Q: What does vdW-DF3-opt2 give for the (110) surface of ZrPdNiSn [F-43m] (4.5 Å film)?
A: The electron work function is 4.36 eV.

Q: What does N12 give for TiMnFePt [F4̄3m]?
A: The electronic density of states near the Fermi level (within about 0.4 eV) is 0.689 states/eV per atom, the spin polarisation of the electronic states near the Fermi level is 16.05 % and the max. atomic spin moment ms is 3.205 μB.

Q: What does DFT-r2SCAN give for YbZn₂As₂ [P3̄m1]?
A: The volume per atom is 20.4 Å³ per atom.

Task: estimate the M11-L result for Sr2LaYO8 [Cm].
Answer: electronic density of states near the Fermi level (within about 0.4 eV) 0.903 states/eV per atom

Task: estimate the PET-MAD-S 1.6 (machine-learned potential) result for a neutral Ge-on-Si antisite (site 2 of 5) in GeSi7 [Pmma] (32-atom cell, Si-rich).
Answer: ΔEf 0.00 eV

Task: estimate the MACE-MPA-0 (machine-learned potential) result for a neutral silver-on-titanium antisite defect in Ag₃InTiSe₄ [P4̄3m] (36-atom cell, from the pure elements).
Answer: ΔEf 3.13 eV

Q: What does DFT-HSE06 give for Rb₂NaAs [P6₃/mmc]?
A: The theoretical smallest valence-to-conduction band gap at the same k-point is 0.619 eV.

Q: What does DFT-r2SCAN give for Ta6W5Co [Immm]?
A: The electronic density of states near the Fermi level (within about 0.4 eV) is 0.604 states/eV per atom, the Voigt–Reuss–Hill shear modulus is 102.6 GPa, the Young's modulus (Voigt–Reuss–Hill average) is 271.0 GPa, the Poisson's ratio (Voigt–Reuss–Hill average) is 0.321, the longitudinal wave speed cL in a polycrystal is 4.727 km s⁻¹ and the vt (polycrystal) is 2.427 km s⁻¹.

Task: estimate the DFT-r2SCAN result for GaAl3B2As6 [P3m1].
Answer: lattice parameter a 3.815 Å and lattice parameter c 18.84 Å

Q: What does DFT (LDA) give for chlorine-site bromine (site 1 of 2) in Cs₂NbOCl₅ [I4mm] (1 in 20) (remark: doubtful: it includes the strain energy of another functional's geometry)?
A: The ΔE_sub is 0.42 eV.

Task: estimate the r2SCAN+SOC result for ZrCuGeAs (1 0 0) [P4/nmm] (9.2 Å film) (remark: doubtful: it includes the strain energy of another functional's geometry).
Answer: γ_surf 1.59 J/m²

Q: What does r2SCAN+D3(BJ) give for the neutral niobium vacancy in 2H-NbTe₂ [P6₃/mmc] (24-atom cell, Te-rich)?
A: The ΔEf is 1.23 eV.

Q: What does DFT-PBEsol give for Ag3AuSn4Sb4 [Pc]?
A: The enthalpy of formation is 0.02 eV/atom.

Q: What does DFT-HSE06 give for Ca₃Ni₄In₄ (0 0 1) [I4̄3m] (7.7 Å film)?
A: The theoretical band-gap energy is 0.00 eV.

Q: What does evGW0@r2SCAN give for aluminum-site germanium in normal spinel MgAl₂O₄ (1 in 16)?
A: The theoretical widest gap in the density of states around EF is 4.481 eV and the theoretical energy gap between occupied and unoccupied states is 2.398 eV.

Q: What does PET-MAD-S 1.6 (machine-learned potential) give for AuCu₂Zn [I4/mmm]?
A: The c44 is 54.68 GPa, the Poisson's ratio (Voigt–Reuss–Hill average) is 0.351, the longitudinal wave speed cL in a polycrystal is 3.919 km s⁻¹, the vt (polycrystal) is 1.877 km s⁻¹ and the Debye characteristic temperature from elastic data is 263.4 K.

Task: estimate the WC result for the (010) surface of Y2Rh2In [Immm] (5.8 Å film).
Answer: electronic density of states near the Fermi level (within about 0.2 eV) 0.737 states/eV per atom

Task: estimate the PBEsol+D3(BJ) result for Ge4Te3SSe4 [P1] (remark: doubtful: it includes the strain energy of another functional's geometry).
Answer: mixing enthalpy with respect to P21/c GeSSe and P21/c GeTeSe 4.927 meV/atom

Task: estimate the DFT (LDA) result for Ag₂Cu (1 1 0) [P4/nmm] (8.0 Å film).
Answer: electron work function 4.85 eV

Task: estimate the DD-r2SCANH result for the neutral oxygen vacancy (site 4 of 4) in HZn₂BO₄ [P2₁] (32-atom cell).
Answer: theoretical widest gap in the density of states around EF 6.201 eV and theoretical energy gap between occupied and unoccupied states 6.201 eV
In experiments on undoped HZn2BO4 (P21), the band gap is 5.33 eV (powder, 295 K, diffuse reflectance).

Q: What does DFT-HSE06 give for the neutral niobium vacancy in NbMo₂RuN₄ [P3m1] (32-atom cell)?
A: The electronic density of states near the Fermi level (within about 0.4 eV) is 0.369 states/eV per atom.

Task: estimate the DFT-r2SCAN result for a neutral interstitial carbon atom in SrRh₆Ge₃Si [P6̄m2] (33-atom cell, from the pure elements).
Answer: ΔEf 2.08 eV

Q: What does HSEsol give for LaNiBi [F-43m]?
A: The theoretical band-gap energy is 0.57 eV.

Q: What does B3PW91 give for aluminum-site iridium in pseudobrookite-type Al₂TiO₅ (1 in 12)?
A: The theoretical widest gap in the density of states around EF is 3.228 eV and the theoretical energy gap between occupied and unoccupied states is 3.228 eV.

Q: What does DFT-PBEsol give for a neutral magnesium-on-yttrium antisite defect in Mg₃Y₃IrCuZn [P3] (27-atom cell, from the pure elements)?
A: The ΔEf is 0.91 eV.

Task: estimate the rMS-RPBEl result for K₂NbCl₆ [P4/mnc].
Answer: electronic density of states near the Fermi level (within about 0.4 eV) 0.820 states/eV per atom

Q: What does DFT-PBEsol give for the (100) surface of Ni4Cu3Zn [I4/mmm] (4.0 Å film)?
A: The magnetization M is 0.16 μB per atom.

Q: What does DFT-HSE06 give for a (110) film of Nb₂RuTe₄ (about 11 Å thick (on the ordered crystal's own axes), with S for the outermost Te)?
A: The theoretical band-gap energy is 0.00 eV.

Q: What does DFT-HSE06 give for Au substituting for Rh in Y4RhAl [F-43m] (1 in 4)?
A: The ΔE_sub is 0.62 eV.

Task: estimate the DFT (LDA) result for RbIrPoO₆ (112̄0) [P312] (5.5 Å film).
Answer: max. atomic spin moment ms 0.149 μB

Task: estimate the DFT-r2SCAN result for the neutral ruthenium vacancy in Sc₃Ru₂Ir [P4/mmm] (24-atom cell).
Answer: electronic density of states near the Fermi level (within about 0.4 eV) 0.535 states/eV per atom

Task: estimate the optPBE-vdW result for Ti₂N₂S (0 1 0) [Cmc2₁] (11.8 Å film).
Answer: ionization energy 6.09 eV